* Ti3NbC (space group Pm-3m): DFT (PBEsol) density of states within about 0.4 eV of the Fermi energy 1.042 states/eV per atom, highest zone-center phonon frequency of the computed cell 608.4 cm⁻¹
* NbZr5C6 (space group P-3m1): r2SCAN meta-GGA density of states within about 0.4 eV of the Fermi energy 0.205 states/eV per atom
* In6Zn3Hf2La (space group C2/m, no. 12): HSE06 hybrid DFT density of states within about 0.4 eV of the Fermi energy 0.287 states/eV per atom
* Ti3NbPdPt (space group I4/mmm): GAM density of states within about 0.4 eV of the Fermi energy 1.335 states/eV per atom
* TiSe2 (space group Pbcn), -2.4% biaxial strain in the (001) plane, other dimensions held: r2SCAN meta-GGA (remark: doubtful) density of states within about 0.4 eV of the Fermi energy 0.376 states/eV per atom
* hexagonal vanadium diboride: TM density of states within about 0.4 eV of the Fermi energy 0.389 states/eV per atom
* Al3RhMg2 (space group P6_3/mmc, no. 194): WC density of states within about 0.4 eV of the Fermi energy 0.382 states/eV per atom
* spinel V2MgO4 (space group Fd-3m, no. 227), uniaxial strain ∥ [001]: -0.8%: MS-B86bl (remark: not the ground state) density of states within about 0.4 eV of the Fermi energy 0.489 states/eV per atom, spin polarization near EF 99.36 %, maximum local spin moment 1.860 μ_B; vs measured: V2MgO4 (Fd-3m): ordered moment = 0.47 μB (for V, the component along c, at a low temperature, by neutron diffraction, on a single crystal)
* In2TlMn3Ti6 (space group Cmmm, no. 65): rSCAN density of states within about 0.4 eV of the Fermi energy 0.547 states/eV per atom
* SnPdPt2 (space group P4/mmm, no. 123): r2SCAN+SOC density of states within about 0.4 eV of the Fermi energy 0.335 states/eV per atom
* AgLiCu2Y4C2 (space group I4/mmm, no. 139): r2SCAN meta-GGA density of states within about 0.4 eV of the Fermi energy 0.676 states/eV per atom, highest zone-center phonon frequency of the computed cell 687.5 cm⁻¹, mixing energy relative to Y2CuAgC and Y2CuLiC in the P4/mmm structure -5.523 meV per atom
* CuAgZr2 (space group P4mm, no. 99): HSE06 hybrid DFT density of states within about 0.4 eV of the Fermi energy 0.464 states/eV per atom, highest zone-center phonon frequency of the computed cell 220.1 cm⁻¹
* ScY2ZnN (space group P4/mmm, no. 123): r2SCAN+D3(BJ) density of states within about 0.4 eV of the Fermi energy 0.556 states/eV per atom
* Al (aluminum) (space group R-3m, no. 166): r2SCAN+SOC density of states within about 0.4 eV of the Fermi energy 0.209 states/eV per atom
* Nb3Ta4 (space group P6/mmm, no. 191): r2SCAN meta-GGA density of states within about 0.4 eV of the Fermi energy 0.898 states/eV per atom
* V3NbY4Si4 (space group I-42m, no. 121): r2SCAN meta-GGA (remark: doubtful: two programs disagree under PBEsol) density of states within about 0.4 eV of the Fermi energy 0.562 states/eV per atom
* Mg2NbPd3 (space group P4/mmm): HSE06 hybrid DFT density of states within about 0.4 eV of the Fermi energy 0.347 states/eV per atom
* MgGa (space group Cmmm): HSE06 hybrid DFT (remark: doubtful: the k-mesh, or the interpolation on it, may be too coarse) density of states within about 0.4 eV of the Fermi energy 0.256 states/eV per atom
* spinel V2ZnO4: TASK (remark: not the ground state) density of states within about 0.4 eV of the Fermi energy 0.544 states/eV per atom, spin polarization near EF 100 %, maximum local spin moment 1.979 μ_B; vs measured: ordered moment = 0.8 μB (for V)
* GaAgPtPd (space group I4/mmm, no. 139): AM05 density of states within about 0.4 eV of the Fermi energy 0.275 states/eV per atom
* Au2EuSrP2 (space group Imm2, no. 44): HSE06 hybrid DFT density of states within about 0.4 eV of the Fermi energy 0.108 states/eV per atom, spin polarization near EF 45.47 %, maximum local spin moment 6.957 μ_B
* V2Sr3O6 (space group I4/mmm, no. 139): DFT (PBEsol) density of states within about 0.4 eV of the Fermi energy 0.431 states/eV per atom, spin polarization near EF 43.24 %, maximum local spin moment 0.960 μ_B
* VRuPtAu (space group Pmmm): DFT-LDA density of states within about 0.4 eV of the Fermi energy 1.020 states/eV per atom, spin polarization near EF 40.20 %, maximum local spin moment 0.893 μ_B
* Sr2CuO3 (distrontium cuprate) (space group Immm, no. 71): r2SCAN meta-GGA density of states within about 0.4 eV of the Fermi energy 0.120 states/eV per atom
* VO3 (space group R-3m, no. 166): r2SCAN meta-GGA (remark: doubtful) density of states within about 0.4 eV of the Fermi energy 0.382 states/eV per atom, maximum local spin moment 0.443 μ_B
* Ga5Al3N6As2 (space group P3m1): HSEsol density of states within about 0.4 eV of the Fermi energy 0.081 states/eV per atom
* Hf2HgZnLa2As6 (space group Pm, no. 6): r2SCAN meta-GGA density of states within about 0.4 eV of the Fermi energy 0.127 states/eV per atom, highest zone-center phonon frequency of the computed cell 228.3 cm⁻¹
* Al8CoPtNi2 (space group C2/m): DFT (PBEsol) density of states within about 0.4 eV of the Fermi energy 0.356 states/eV per atom, highest zone-center phonon frequency of the computed cell 378.2 cm⁻¹
* Ba6SrMg2Ca3 (space group Imm2): HSE06 hybrid DFT density of states within about 0.4 eV of the Fermi energy 1.039 states/eV per atom, mixing energy relative to Ba2SrCa and Ba2MgCa in the F-43m structure 23.70 meV per atom
* NiCaSi2 (space group C2/m, no. 12): rVV10 density of states within about 0.4 eV of the Fermi energy 0.333 states/eV per atom
* GaPt5 (space group P-1, no. 2): r2SCAN+SOC density of states within about 0.4 eV of the Fermi energy 0.814 states/eV per atom
* PbO2 (lead dioxide) (space group Pnma, no. 62): r2SCAN meta-GGA density of states within about 0.4 eV of the Fermi energy 0.540 states/eV per atom